Computed values

| Crystal | Space group | System | Functional | Remark | Cell volume per atom [Å3/atom] | experiment |
|---|---|---|---|---|---|---|
| rock salt SiC | - | - | PBE | - | 8.3 | SiC (R3m): volume 10.35 Å³/atom (diffraction) |
| hexagonal Lu<sub>2</sub>GaInO<sub>6</sub> | P-6m2 | - | LDA | - | 12.5 | - |
| Pt2NCl | P42 | +1.5% biaxial strain in the (001) plane | PBE | doubtful | 21.4 | - |
| tetragonal Sr<sub>3</sub>Ti<sub>2</sub>SnO<sub>9</sub> | P4/mmm | -0.8% axial strain in the [001] direction | rigid-ion Morse (force field) | - | 12.5 | - |
| wurtzite InN | - | - | PET-MAD-S 1.6+D3(BJ) (machine-learned potential) | - | 15.4 | volume 15.39 Å³/atom (diffraction) |
| trigonal SrGeMoO<sub>6</sub> | P312 | (11-20) plane strained biaxially by -2.25% | PBE | - | 13.4 | - |
| tetragonal Pb<sub>2</sub>ZrTiO<sub>6</sub> | P4mm | (110) plane strained biaxially by -1.2% | PET-MAD-S 1.6 (machine-learned potential) | - | 13.4 | - |
| beta-HGaO<sub>2</sub> | - | - | PET-OMat-S+D3(BJ) (machine-learned potential) | - | 8.1 | HGaO2 (Pnma): volume 8.22 Å³/atom (293 K, diffraction) |
| tetragonal PtAl<sub>5</sub> | P4/mmm | - | PBEsol | - | 15.6 | - |
| Li2CdGe | Fm-3m | - | PET-OMat-S (machine-learned potential) | - | 16.6 | - |
| HfPtGe | P-62m | at 2 GPa | PBEsol | - | 16.5 | - |
| monoclinic ScGa<sub>2</sub>AlO<sub>6</sub> | Cm | - | LDA | - | 10.4 | - |
| trigonal MgCd<sub>5</sub>Se<sub>3</sub>Te<sub>3</sub> | P3m1 | +1% axial strain in the [0001] direction | PET-OMAD-S (machine-learned potential) | - | 31.1 | - |
| cubic Eu<sub>3</sub>Pd<sub>4</sub>Ge<sub>4</sub> | I-43m | - | PBE+U | - | 22.2 | - |
| trigonal CrMoN<sub>2</sub> | P-3m1 | - | PET-OMat-S (machine-learned potential) | - | 9.3 | - |
| monoclinic Fe<sub>8</sub>Co<sub>5</sub>Ni<sub>3</sub> | P2/m | (001) plane strained biaxially by -0.8% | PBE | - | 11.4 | - |
| K3Br2I | P-6m2 | - | SevenNet-0 (machine-learned potential) | - | 41.9 | - |
| hexagonal TaNbCo<sub>6</sub> | P-6m2 | +1.5% axial strain in the [11-20] direction | PET-OMat-S (machine-learned potential) | - | 12.1 | - |
| MoO3 | Pm-3m | - | PET-MAD-S 1.6 (machine-learned potential) | - | 13.6 | MoO3 (Pnma): volume 12.68 Å³/atom (293 K, diffraction) |
| ScInO3 | R-3 | -1% biaxial strain in the (0001) plane | PBEsol | - | 12.9 | - |
| cubic V<sub>6</sub>GaSi | Pm-3 | - | PET-MAD-S 1.6 (machine-learned potential) | - | 13.1 | - |
| Hf2CN | Pmmn | -2.4% biaxial strain in the (100) plane | optB88-vdW | - | 11.7 | - |
| GaAl2N3 | C222 | at 5 GPa | PBEsol | - | 10.5 | - |
| orthorhombic Al<sub>4</sub>PAs<sub>2</sub>Sb | Pmm2 | - | PBE | - | 24.3 | - |